Within evGW0@r2SCAN, SeTe5Zn6 in No. 8 is found to have a theoretical band gap of 2.13 eV.
Within vdW-DF-cx, L12 FePd3 is found to have a theoretical band gap of 0.00 eV. As measured, it has a band gap of 0 eV (a metal, no gap).
Within PBEsol+DMFT, Ag2AuS4TiTl in No. 111 is found to have a theoretical band gap of 1.35 eV.
BeMgCd2Te4 in P-42m was studied in HSE, where its theoretical band gap equals 2.34 eV.
Cd3BeS2Se2 in R3m was studied in GGA-PBEsol, where its theoretical band gap equals 0.90 eV.
Within GGA-PBEsol, AgCu2GaS4 in No. 121 is found to have a theoretical band gap of 0.00 eV.
Within PBEsol+D3(BJ)-ATM, tetragonal IrV is found to have a theoretical band gap of 0.00 eV.
Ta2NbWC2 in P3m1 was studied in HSE, where its theoretical band gap equals 0.00 eV.
Within DD-r2SCANH, Li3N in No. 221 (+2% strain applied along the [001] axis) is found to have a theoretical band gap of 2.21 eV. As measured, unstrained Li3N (hexagonal alpha-Li3N, P6/mmm) has a band gap of 2.18 eV (single crystal, optical measurement).
KLi2As in R3m was studied in HSE, where its theoretical band gap equals 0.84 eV.
Within HSE, GeTe8Ti3 in No. 3 is found to have a theoretical band gap of 0.00 eV.
Al2GaN6Y3 in No. 156 was studied in evGW@r2SCAN, where its theoretical band gap equals 3.17 eV.